DFT results

Ba2ScTaO6 (Fm-3m) was studied in TPSS, where its calculated bandgap equals 3.29 eV. In experiments on it, the band gap is 4.66 eV (powder, diffuse reflectance).